First-principles data

Formula  Space group  Case  Theory  Remark  Result  experimental value
Cs₂MgGe₃Se₈  P2₁2₁2₁  -  MS2  -  atomic volume 33.0 Å3/atom  volume 30.95 Å³/atom (293 K, diffraction)
CuAl₂O₄ spinel  -  -  r2SCAN+D3  -  atomic volume 9.2 Å3/atom  volume 9.33 Å³/atom (diffraction)
beta-FeSe  P4/nmm  -  r2SCAN+rVV10  -  longitudinal wave velocity v_l 3.19 km/s; transverse sound velocity 1.90 km/s; θ_Debye 216 K  Debye temperature 223 K (in the orthorhombic phase below about 90 K, from the low-temperature heat capacity, on a single crystal)
CsCl-type TlCl  -  at the r2SCAN+rVV10 geometry  PBEsol  on the structure from r²SCAN+rVV10  high-frequency dielectric constant ε_∞ 5.72  electronic permittivity 4.76 (293 K)
MgCr₂O₄  Fd3̄m  -  PBE+U  -  atomic volume 10.7 Å3/atom  volume 10.32 Å³/atom (293 K, diffraction)
MgAl₂O₄ spinel  Fd3̄m  at the r2SCAN geometry  B3LYP  -  theoretical min. direct gap 7.68 eV  -
ZrSiS  P4/nmm  -  optB88-vdW  -  single-crystal elastic constant C33 207 GPa; single-crystal elastic constant C44 85.0 GPa; single-crystal elastic constant C66 122 GPa  -
Tl2Ba2CaCu2O8  I4/mmm  -  r2SCAN+D4  -  atomic volume 14.7 Å3/atom  volume 14.52 Å³/atom (diffraction)